Computed values

AgPd$_{2}$Mn in P4/mmm by r²SCAN => formation energy -0.34 eV atom⁻¹
Pu$_{3}$CeK$_{3}$Se$_{8}$ in R-3m by r2SCAN+rVV10 => degree of spin polarization of the current 100 %
Sc$_{7}$FeBr$_{12}$ in R-3 by HSE => computed band-gap energy 0.47 eV
ZrNiAs in Pnma by r²SCAN => PDOS(E$_{F}$) of zirconium 4d orbitals per eV per atom of Zr 0.72, PDOS(E$_{F}$) of nickel 3d orbitals per eV per atom of Ni 0.43, PDOS(E$_{F}$) of arsenic 4s orbitals per eV per atom of As 0.008, PDOS(E$_{F}$) of arsenic 4p orbitals per eV per atom of As 0.091
NbTa$_{2}$Si$_{6}$ in C222 by r²SCAN => nearest-neighbour spacing d(Si–Si) 2.55 Å, first-neighbor distance r(Nb–Si) 2.60 Å, first-neighbor distance r(Ta–Si) 2.60 Å
NbF$_{5}$ (niobium pentafluoride) in Pnma by r2SCAN+rVV10 => atomic volume 15.4 Å³/atom; vs experiment: NbF5 (C2/m): volume = 14.72 Å³/atom (diffraction)
Pd$_{3}$CoTi$_{4}$ in P4/mmm by r²SCAN => average Bader charge of Ti 1.28 e, average Bader charge of Co -1.35 e, average Bader charge of Pd -1.25 e
CaSeO$_{3}$ (calcium selenite) in P2$_{1}$ by HSE => computed minimum direct energy gap 5.67 eV, computed band gap in the presence of spin-orbit coupling 5.52 eV